Calculations on the (11$\bar{2}$0) TaWN$_{2}$ surface [P3m1] (d$_{slab}$ = 9.1 Å) with DFT-PBEsol yield a density of states within about 0.2 eV of the Fermi level of 0.422 states/eV per atom. With DFT (r2SCAN), we obtain for the (100) WP$_{2}$ surface [C2/m] (d$_{slab}$ = 11.2 Å) a work function of 4.76 eV. With hybrid DFT (HSE06), we obtain for the (100) In$_{3}$PAsSb surface [Imm2] (d$_{slab}$ = 4.3 Å) a calculated band gap of 1.77 eV. With PBE+D3(BJ), we obtain for an ultrathin sheet of GaTe [R3m] (2-layer) a mean distance to the nearest neighbour of 2.562 Å, a height between the outermost atoms of 13.33 Å and a mean spacing of the layers of 8.322 Å. Calculations on the (100) Ta$_{2}$WMo$_{2}$ surface [C2/m] (d$_{slab}$ = 19.6 Å) with DFT-PBE yield a density of states within about 0.2 eV of the Fermi level of 0.669 states/eV per atom. Calculations on Al8P4Sb3As [R3m] with PW91 (remark: doubtful: it includes the strain energy of another functional's geometry) yield a formation energy of -0.41 eV per atom. With DFT-PBEsol, we obtain for the (001) surface of TiW [P21/m] (10.3 Å film) a calculated band gap of 0.00 eV. Calculations on ordered Cd$_{0.25}$Zn$_{0.75}$O [P3m1] with HSE06@PBE yield a calculated smallest direct gap of 1.729 eV. Measurements on Cd0.25Zn0.75O (alloy, P63mc) find a band gap of 2.46 eV (film, near-band-edge luminescence). Calculations on CeFe2Si2 (cerium iron silicide) [I4/mmm] with DFT (LDA) yield a density of states within about 0.2 eV of the Fermi level of 1.067 states/eV per atom. With DFT-PBEsol, we obtain for Y6Cd2AlGaS14 [P3] (remark: doubtful) a hole mass (harmonic mean over directions) of 0.810 m_e. With DFT-PBEsol, we obtain for the (101) PtGe$_{4}$ surface [P4/nbm] (d$_{slab}$ = 3.8 Å) a density of states within about 0.2 eV of the Fermi level of 0.286 states/eV per atom. With DFT-PBE, we obtain for WCrP$_{2}$ [P3m1] a density of 9.139 g/cm³, a mean distance to the nearest neighbour of 2.377 Å, a lattice constant a of 3.181 Å, a lattice constant c of 12.35 Å and a mean distance from P to its 6 nearest neighbours of 2.400 Å.